{"formula": "BaSr2NbSn2O9", "sg": "P3m1", "xc": "PBEsol", "remark": "without LO-TO splitting", "maximum zone-center phonon frequency (no LO-TO splitting) [1/cm]": 626}
{"formula": "Al1 Ir2 Ti1 Y1", "sg": "I4̄m2", "xc": "AM05", "density of states within about 0.2 eV of the Fermi energy [states/eV per atom]": 0.748}
{"formula": "Cu8 Nb1 V1", "sg": "Cmmm", "xc": "PBEsol", "remark": "without LO-TO splitting", "maximum zone-center phonon frequency (no LO-TO splitting) [1/cm]": 291}
{"formula": "Mg2 N4 Si1 Sn1", "sg": "I4̄", "xc": "PBEsol", "elastic Debye temperature θD [K]": 608.5}
{"formula": "zinc-blende CdTe", "sg": "F-43m", "case": "at 1 GPa", "xc": "PET-OMAD-S (machine-learned potential)", "volume per atom [Å³/atom]": 33, "expt.": "CdTe (F-43m) at ambient pressure: volume = 34.01 Å³/atom (diffraction)"}
{"formula": "I4 K2 Pb1", "sg": "C2/m", "xc": "MN12-SX", "calculated energy band gap [eV]": 3.3}
{"formula": "Zn5HgO6", "sg": "C2/m", "xc": "SevenNet-l3i5 (machine-learned potential)", "volume per atom [Å³/atom]": 11}
{"formula": "Au1 Ta1", "sg": "Pmmn", "xc": "r²SCAN", "density of states within about 0.2 eV of the Fermi energy [states/eV per atom]": 0.443, "Fermi velocity averaged over the Fermi surface [10⁵ m/s]": 4.704, "intraband plasma frequency ωp (isotropic average) [eV]": 4.349, "product of resistivity and electron mean free path, averaged over directions [10⁻¹⁶ Ω m²]": 14.47}
{"formula": "N2 O1 Zr2", "sg": "I4/mmm", "xc": "r²SCAN", "volume per atom [Å³/atom]": 18}
{"formula": "Al1 Mo2 Ru1", "sg": "Ama2", "xc": "PBEsol", "density of states within about 0.2 eV of the Fermi energy [states/eV per atom]": 0.739, "VRH shear modulus G [GPa]": 109.7, "VRH-averaged elastic modulus E [GPa]": 286.3, "Poisson's ratio νH in the Hill approximation": 0.305, "longitudinal sound speed in the polycrystalline material [km/s]": 6.533, "transverse sound velocity vt of the polycrystalline aggregate [km/s]": 3.459}
{"formula": "Hf2 Sn1 Ta1", "sg": "Cmcm", "xc": "MACE-MPA-0 (machine-learned potential)", "E_form [eV per atom]": -0.2}
{"formula": "delafossite CuGaO₂", "case": "-0.8% uniaxial deformation along [0001]", "xc": "LDA", "energy relative to the unstrained structure [meV/atom]": 1.005, "uniaxial normal stress (compression negative) [GPa]": -3.797}
{"formula": "Hf1 O1 Zr2", "sg": "Cmmm", "case": "using the HfTi₂O cell parameters", "xc": "r²SCAN", "room-temperature resistivity [μΩ-cm]": 12}
{"formula": "TaS2", "sg": "R-3m", "case": "-2.4% biaxial strain in the (0001) plane", "xc": "r²SCAN+D3(BJ)", "a [angstrom]": 3.281, "c [angstrom]": 18.30, "ρ_calc [g cm⁻³]": 7.156, "average nearest-neighbor distance [angstrom]": 2.450, "shortest S–neighbor distance in the first coordination shell [angstrom]": 2.450, "largest S–ligand distance in the first coordination shell [angstrom]": 2.450, "expt.": "unstrained TaS2 (hexagonal, P63/mmc): density = 6.86 g/cm³"}
{"formula": "Ba1 Sr3 Zn2", "sg": "P4mm", "case": "+1% uniaxial deformation along [001]", "xc": "SevenNet-0 (machine-learned potential)", "remark": "without LO-TO splitting", "maximum zone-center phonon frequency (no LO-TO splitting) [1/cm]": 98}
{"formula": "Ag5AuCu2", "sg": "I4/mmm", "xc": "r²SCAN", "volume per atom [Å³/atom]": 16}
{"formula": "AgAuAlGaSe4", "sg": "I-4", "xc": "HSE06", "E_form [eV per atom]": -0.6}
{"formula": "C2 Cr2 Nb1", "sg": "R3̄m", "case": "+1.5% uniaxial deformation along [11̄00]", "xc": "PBEsol", "wavenumber of the lowest-lying optical phonon at the Brillouin zone centre (negative if imaginary) [1/cm]": 145.4}
{"formula": "MgHgTe2", "sg": "P3m1", "xc": "HSE06", "calculated Eg^dir [eV]": 0.922}
{"formula": "As2 Ga2 In1 N1", "sg": "Cm", "xc": "r²SCAN", "average of the 4 shortest interatomic distances from the N site [angstrom]": 2.106}
{"formula": "Ca2 Cu4 Se1 Te3", "sg": "Cm", "xc": "HSE06", "calculated energy band gap [eV]": 1.6}
{"formula": "ZrIrCoAl", "sg": "F-43m", "case": "+2.4% biaxial strain in the (001) plane, other dimensions held", "xc": "PBEsol", "wavenumber of the lowest-lying optical phonon at the Brillouin zone centre (negative if imaginary) [1/cm]": 145.9}
{"formula": "Tl2HgSiSe4", "sg": "I-42m", "case": "-1.5% biaxial strain in the (100) plane", "xc": "HSE06", "calculated energy band gap [eV]": 1.4}
{"formula": "Hf3 S4 Se2", "sg": "Cm", "xc": "r²SCAN+D3(BJ)", "ρ_calc [g cm⁻³]": 6.487, "average nearest-neighbor distance [angstrom]": 2.564, "a [angstrom]": 19.05, "length of lattice vector b [angstrom]": 3.673, "c [angstrom]": 6.010, "lattice parameter β (conventional cell) [degrees]": 90.11}